DFT results

When SiO2 (phase not stated) is measured, the band gap is 9.0 eV (indirect). When alpha-cristobalite SiO2 (P41212) is calculated with PBE0@PBE, the calculated maximum bandgap in the neighbourhood of the Fermi energy is 8.173 eV and the calculated E_LUMO − E_HOMO is 8.173 eV.
Experimentally, MoSSe (P3m1) has an optical gap of 1.78 eV (film, 1 layer, 0 K, photoluminescence of the neutral exciton). When MoSSe (R3m) (with -3% equibiaxial strain parallel to (0001) in the ordered crystal's frame) is calculated with RPBE, the calculated maximum bandgap in the neighbourhood of the Fermi energy is 0.822 eV and the calculated E_LUMO − E_HOMO is 0.822 eV.
In the lab, Mg0.4Cd0.6Te (alloy, F-43m) shows a band gap of 2.35 eV (film, 5 K). We ran DFT-PBEsol on substitutional In on the Mg site (site 2 of 2) in ordered Mg0.4Cd0.6Te (Cm) (sublattice concentration 1/6) and found that its calculated maximum bandgap in the neighbourhood of the Fermi energy is 0.872 eV and its calculated E_LUMO − E_HOMO is 0.000 eV.
We ran HSE06@PBE on a neutral In-on-Al antisite in InAlO3 (P63/mmc) (30-atom cell) and found that its calculated maximum bandgap in the neighbourhood of the Fermi energy is 3.849 eV and its calculated E_LUMO − E_HOMO is 3.849 eV.
As measured, unstrained SiSe2 (phase not stated) has a band gap of 2.4 eV. When orthorhombic SiSe2 (Ibam) (under +1.5% of biaxial strain in the (100) plane) is calculated with DFT (LDA), the calculated maximum bandgap in the neighbourhood of the Fermi energy is 1.552 eV and the calculated E_LUMO − E_HOMO is 1.552 eV.
We ran DFT-PBEsol on substitutional As on the Te site in Li3SbTe4 (P-43m) (sublattice concentration 1/16) and found that its calculated maximum bandgap in the neighbourhood of the Fermi energy is 0.334 eV and its calculated E_LUMO − E_HOMO is 0.000 eV.
When InGa2AlO6 (Cm) is calculated with HSE06@PBE, the calculated maximum bandgap in the neighbourhood of the Fermi energy is 4.095 eV and the calculated E_LUMO − E_HOMO is 4.095 eV.
When Mo3S6Se2W (P3m1) is calculated with PBE0@PBE, the calculated maximum bandgap in the neighbourhood of the Fermi energy is 1.674 eV and the calculated E_LUMO − E_HOMO is 1.674 eV.
When ordered Cd0.5Zn0.5S (P-4m2) is calculated with DFT-PBEsol, the calculated maximum bandgap in the neighbourhood of the Fermi energy is 1.287 eV and the calculated E_LUMO − E_HOMO is 1.287 eV.
When undoped LiF (Fm-3m) is measured, the band gap is 14.4 eV. We ran DFT-r2SCAN on a neutral F-site vacancy in lithium fluoride (LiF) (Fm-3m) (32 atoms/cell) and found that its calculated maximum bandgap in the neighbourhood of the Fermi energy is 6.243 eV and its calculated E_LUMO − E_HOMO is 1.876 eV.
We ran mBJ on a neutral S-on-Cd antisite defect (site 2 of 3) in ordered Zn0.25Cd0.75S (Cm) (32 atoms/cell) and found that its calculated maximum bandgap in the neighbourhood of the Fermi energy is 2.195 eV and its calculated E_LUMO − E_HOMO is 2.195 eV.
We ran vdW-DF-cx on a neutral Cs interstitial in Cs2SnI6 (Fm-3m) (36-atom cell) and found that its calculated maximum bandgap in the neighbourhood of the Fermi energy is 2.503 eV and its calculated E_LUMO − E_HOMO is 0.000 eV.
We ran DFT-PBE on Co substituting for Al (6-fold site) in Al4GeO8 (C2/m) (1 in 8) and found that its calculated maximum bandgap in the neighbourhood of the Fermi energy is 1.619 eV and its calculated E_LUMO − E_HOMO is 1.619 eV.
In experiments on undoped CaCd2P2 (P-3m1), the band gap is 1.58 eV (powder, photoluminescence). We ran DFT-PBE on substitutional Zn on the Cd site in CaCd2P2 (P-3m1) (sublattice concentration 1/12) and found that its calculated maximum bandgap in the neighbourhood of the Fermi energy is 0.979 eV and its calculated E_LUMO − E_HOMO is 0.979 eV.
As measured, undoped CaF2 (Fm-3m) has a band gap of 11.8 eV (indirect). When a neutral Ca vacancy in CaF2 (Fm-3m) (24-atom cell) is calculated with DFT-PBEsol, the calculated maximum bandgap in the neighbourhood of the Fermi energy is 7.653 eV and the calculated E_LUMO − E_HOMO is 0.000 eV.
When P substituting for O (next to 1 Ge, 1 Si and 1 Ti) in SnGeTiSiO8 (Imm2) (1 in 24) is calculated with DFT-HSE06, the calculated maximum bandgap in the neighbourhood of the Fermi energy is 2.031 eV, the calculated E_LUMO − E_HOMO is 2.031 eV, the M_tot per cell is 1 μB and the max. atomic spin moment m_s is 0.392 μB.